First-principles data

crystal	symmetry	system	theory	remark	result	lab value
GaAlAsSb	R3m	-	GGA-PBEsol	-	stiffness matrix element C13 30.85 GPa; stiffness matrix element C33 121.0 GPa; stiffness matrix element C44 30.17 GPa	-
Mn2CoSn3O9	C2/c	-	PBE+U	-	formation energy -1.83 eV per atom	-
WO3	P1	(001) in-plane biaxial strain of -2.25%, no out-of-plane cell relaxation	GGA-PBE	doubtful	harmonic average of the effective mass of holes over crystal directions 3.394 m₀	-
TlCaLaMoO6	F-43m	-	AM05	-	calculated E_g 1.57 eV	-
HgCdS2	P3m1	-	HSE06@PBE	-	calculated E_g 1.14 eV	-
LiBaB3S6	Cc	+1% biaxial strain in the (001) plane	GGA-PBE	-	first-shell B bond distance (max.) 1.837 Å; out-of-plane strain ε_⊥ for the (001) orientation -1.233 %	-
CuGaO2	P3m1	at 2 gigapascals	GGA-PBE	-	relative change in volume ΔV/V_0 -1.938 %	-
SnSi7C4Ge4	P3m1	at 20 gigapascals	SevenNet-0 (machine-learned potential)	doubtful: it relaxed to a cell whose proportions differ from the given one's by over 8%	atomic volume 13.0 Å³/atom	-
CoNiO2	P2/m	(010) biaxial strain, ε = -3%	GGA-PBEsol	doubtful: the result may have an error that comes from the set-up or the analysis	highest spin magnetic moment among all atomic sites 2.349 μ_B	-
Hf3Si3N8	R3	-	GGA-PBEsol	-	static ε_r 19.1	-
Y6ScInN8	C2/m	uniaxial strain ε = +2.4% along [001]	LDA	-	atomic volume 13.6 Å³/atom	-
Ge2SbAlTe5	P3m1	-	LDA	doubtful: it includes the strain energy of another functional's geometry	formation energy -0.15 eV per atom	-
Ag2BaSnS4	C2/m	-	r²SCAN	-	atomic volume 23.6 Å³/atom	Ag2BaSnS4 (I222): volume 24.78 Å³/atom (diffraction)
CoZnO2	P3m1	(0001) biaxial strain, ε = -1.2%	GGA-PBEsol	-	highest spin magnetic moment among all atomic sites 2.499 μ_B; E_strained − E_unstrained 2.063 meV per atom; avg. in-plane stress (+ = tension) -2.117 GPa	-
RhCuAl2	P4/mmm	-	PET-OMat-S (machine-learned potential)	-	formation energy -0.64 eV per atom	-
Sc4AlN5	R-3m	(0001) biaxial strain, ε = -2.4%	GGA-PBE	-	atomic volume 10.5 Å³/atom	-